{"compound": "ordered Ti2CGe0.5Sn0.5", "space_group": "P-6m2", "method": "BEEF-vdW", "cell volume per atom [Å3/atom]": 14}
{"compound": "Nb2Cu", "space_group": "I4/mcm", "method": "HSE12", "cell volume per atom [Å3/atom]": 16}
{"compound": "Fe3Ge", "space_group": "Pm-3m", "measured": "Fe3Ge (P63/mmc): volume = 12.21 Å³/atom (diffraction)", "method": "DFT-HSE06", "cell volume per atom [Å3/atom]": 13}
{"compound": "AgCuZnSiTe4", "space_group": "I-4", "method": "r2SCAN+D4", "cell volume per atom [Å3/atom]": 28}
{"compound": "BN", "space_group": "Fmm2", "measured": "BN (F-43m): volume = 5.91 Å³/atom (diffraction)", "method": "DFT (LDA)", "cell volume per atom [Å3/atom]": 9}
{"compound": "ordered Ga0.4Al0.6P0.4Sb0.6", "space_group": "R3m", "system": "at 6 GPa", "method": "SOGGA", "cell volume per atom [Å3/atom]": 23}
{"compound": "KZn2Cd2As3", "space_group": "R-3m", "method": "SevenNet-l3i5 (machine-learned potential)", "cell volume per atom [Å3/atom]": 25}
{"compound": "InGa3AsBi3", "space_group": "Amm2", "method": "DFT-r2SCAN", "cell volume per atom [Å3/atom]": 31}
{"compound": "MnCoAl", "space_group": "P4/nmm", "method": "DFT-PBEsol", "cell volume per atom [Å3/atom]": 11}
{"compound": "ZrCu2Ga", "space_group": "Fm-3m", "system": "-2.25% uniaxial strain along [111]", "method": "SevenNet-0 (machine-learned potential)", "cell volume per atom [Å3/atom]": 15}
{"compound": "δ-NbNi3", "measured": "volume = 12.44 Å³/atom (diffraction)", "method": "r2SCAN+SOC", "cell volume per atom [Å3/atom]": 12}
{"compound": "Y2AgP2O", "space_group": "C2/m", "method": "r2SCAN+D3(BJ)-ATM", "cell volume per atom [Å3/atom]": 18}
{"compound": "2H-TaS2", "system": "+3% biaxial strain in the (0001) plane", "measured": "unstrained TaS2 (P63/mmc): volume = 19.18 Å³/atom (diffraction)", "method": "DFT (LDA)", "cell volume per atom [Å3/atom]": 19}
{"compound": "GaSb", "method": "DFT-PBEsol", "cell volume per atom [Å3/atom]": 29}
{"compound": "Cs2Na2HgP2", "space_group": "R-3m", "method": "r2SCAN+D3(BJ)", "cell volume per atom [Å3/atom]": 35}
{"compound": "ScGeTe3", "space_group": "P-31m", "method": "PET-OMat-S+D3(BJ) (machine-learned potential)", "cell volume per atom [Å3/atom]": 29}